* B2IrTi2 (P4/mbm, No. 127): vdW-DF-cx N(E) within ~0.2 eV of EF 0.445 states/eV per atom
* SrAg2GaAl (Imm2): DFT (LDA) N(E) within ~0.2 eV of EF 0.526 states/eV per atom
* Al4Co (R-3m, No. 166): DFT-r2SCAN N(E) within ~0.2 eV of EF 0.418 states/eV per atom, spin polarization P close to the Fermi level -23.61 %, maximum spin magnetic moment on a single atom 1.057 Bohr magnetons
* Rb2PdCuF6 (Fm-3m): DFT-PBEsol (remark: doubtful: the cells may be in different spin or electronic states, so their differences needn't come from the stated change) N(E) within ~0.2 eV of EF 0.265 states/eV per atom
* BiGa2SbSe4Te2 (Cm, No. 8): DFT-r2SCAN N(E) within ~0.2 eV of EF 0.032 states/eV per atom
* OPdSc3 (I4/mcm, No. 140): r2SCAN+rVV10 N(E) within ~0.2 eV of EF 0.822 states/eV per atom
* antiperovskite Co4N, uniaxially strained by +2% along [111], zero transverse strain: DFT-r2SCAN N(E) within ~0.2 eV of EF 0.878 states/eV per atom, spin polarization P close to the Fermi level -77.75 %, maximum spin magnetic moment on a single atom 2.108 Bohr magnetons, E(ε) − E(0) 2.643 meV per atom, uniaxial stress (+ tensile, − compressive) 5.162 GPa [experimental value: Co4N (Pm-3m): ordered moment = 1.48 μB (film, for Co, 300 K, XMCD)]
* PrAuSn (P63mc): DFT-r2SCAN (remark: doubtful: the run may have ended in a false, metastable or unconverged electronic or spin state) N(E) within ~0.2 eV of EF 2.256 states/eV per atom, spin polarization P close to the Fermi level 88.62 %, maximum spin magnetic moment on a single atom 2.263 Bohr magnetons
* Au2MgZr (P63/mmc, No. 194): DFT-PBEsol N(E) within ~0.2 eV of EF 0.450 states/eV per atom, GH 53.30 GPa, polycrystalline Young's modulus (Hill) 140.4 GPa, elastic modulus C11 200.7 GPa, elastic modulus C12 81.95 GPa, elastic modulus C13 78.39 GPa
* BiIn (P4/nmm, No. 129): HSE12s N(E) within ~0.2 eV of EF 0.125 states/eV per atom
* HfNiRh2 (P4/mmm, No. 123): DFT-r2SCAN N(E) within ~0.2 eV of EF 0.953 states/eV per atom, mean carrier speed at the Fermi energy 3.345 10⁵ m/s
* InLi2Ru (F-43m, No. 216): WC N(E) within ~0.2 eV of EF 0.540 states/eV per atom, mean carrier speed at the Fermi energy 4.225 10⁵ m/s
* TiTaGaC (P-3m1), +3% biaxial strain in the (0001) plane: HISS N(E) within ~0.2 eV of EF 0.267 states/eV per atom, E(ε) − E(0) 31.22 meV per atom, direction-averaged in-plane stress σip (positive for tension) 11.12 GPa
* NTi3 (Cmmm, No. 65): HSEsol N(E) within ~0.2 eV of EF 0.381 states/eV per atom, mean carrier speed at the Fermi energy 4.138 10⁵ m/s
* CoFe2Si (F-43m, No. 216), in the Fe2CoGe lattice: DFT-r2SCAN N(E) within ~0.2 eV of EF 0.653 states/eV per atom, mean carrier speed at the Fermi energy 3.739 10⁵ m/s, spin polarization P close to the Fermi level -36.36 %, maximum spin magnetic moment on a single atom 2.873 Bohr magnetons
* NbIr2 (Cmcm): rSCAN N(E) within ~0.2 eV of EF 0.705 states/eV per atom
* N3Ta2V (Cm, No. 8), in the Ta2NbN3 lattice: DFT (LDA) N(E) within ~0.2 eV of EF 0.092 states/eV per atom
* W3Mo (Fm-3m): r2SCAN+SOC (remark: doubtful) N(E) within ~0.2 eV of EF 0.406 states/eV per atom
* GeSbScTe4 (R3m, No. 160), -1.5% isotropic strain within the (0001) plane: rVV10 N(E) within ~0.2 eV of EF 0.110 states/eV per atom, E(ε) − E(0) 3.136 meV per atom, direction-averaged in-plane stress σip (positive for tension) -1.085 GPa
* AuMo (P21/m, No. 11): r2SCAN+SOC (remark: doubtful) N(E) within ~0.2 eV of EF 0.523 states/eV per atom
* CoGaMg (I4mm, No. 107): DFT (LDA) N(E) within ~0.2 eV of EF 0.545 states/eV per atom, mean carrier speed at the Fermi energy 3.562 10⁵ m/s, spin polarization P close to the Fermi level 22.26 %, maximum spin magnetic moment on a single atom 0.404 Bohr magnetons
* CoNi2 (I4/mmm, No. 139), -0.5% isotropic strain within the (001) plane: mBEEF N(E) within ~0.2 eV of EF 0.740 states/eV per atom, mean carrier speed at the Fermi energy 4.078 10⁵ m/s, spin polarization P close to the Fermi level -60.70 %, maximum spin magnetic moment on a single atom 1.916 Bohr magnetons, E(ε) − E(0) 0.431 meV per atom, direction-averaged in-plane stress σip (positive for tension) -1.602 GPa
* CRhV2 (P63/mmc, No. 194): DFT-PBEsol N(E) within ~0.2 eV of EF 0.778 states/eV per atom, GH 116.9 GPa, polycrystalline Young's modulus (Hill) 305.5 GPa, elastic modulus C11 440.8 GPa, elastic modulus C12 173.3 GPa, elastic modulus C13 163.9 GPa
* Sn3S2SeTe3 (R3): rev-vdW-DF2 (remark: doubtful: it relaxed to a cell whose proportions differ from the given one's by over 8%) N(E) within ~0.2 eV of EF 0.426 states/eV per atom, GH 9.73 GPa, polycrystalline Young's modulus (Hill) 26.76 GPa, elastic modulus C11 76.84 GPa, elastic modulus C12 31.61 GPa, elastic modulus C13 34.05 GPa
* RhRuScZr (F-43m, No. 216): DFT-r2SCAN N(E) within ~0.2 eV of EF 0.334 states/eV per atom, mean carrier speed at the Fermi energy 4.099 10⁵ m/s
* Mg4Pt3AuGa2 (C2), +1% biaxial strain in the (001) plane: WC N(E) within ~0.2 eV of EF 0.321 states/eV per atom, E(ε) − E(0) 2.023 meV per atom, direction-averaged in-plane stress σip (positive for tension) 1.696 GPa
* AlAuCuGa (Cmme, No. 67), in the IrCuGaAl lattice: DFT-PBEsol N(E) within ~0.2 eV of EF 0.377 states/eV per atom
* HfZn7 (Fm-3m, No. 225): DFT (LDA) N(E) within ~0.2 eV of EF 0.619 states/eV per atom
* HfInZr (P4/nmm, No. 129), -3.6% biaxial strain in (110), no Poisson relaxation: r2SCAN+SOC N(E) within ~0.2 eV of EF 0.781 states/eV per atom
* Sb4SeTe5 (C2/m, No. 12): MVS N(E) within ~0.2 eV of EF 0.104 states/eV per atom
* AgPt8 (I4/mmm, No. 139): DFT (LDA) N(E) within ~0.2 eV of EF 1.471 states/eV per atom
* AuBaPd2 (R-3m, No. 166): DFT-PBEsol N(E) within ~0.2 eV of EF 0.384 states/eV per atom, mean carrier speed at the Fermi energy 7.431 10⁵ m/s, GH 24.27 GPa, polycrystalline Young's modulus (Hill) 64.24 GPa, elastic modulus C11 163.4 GPa, elastic modulus C12 56.47 GPa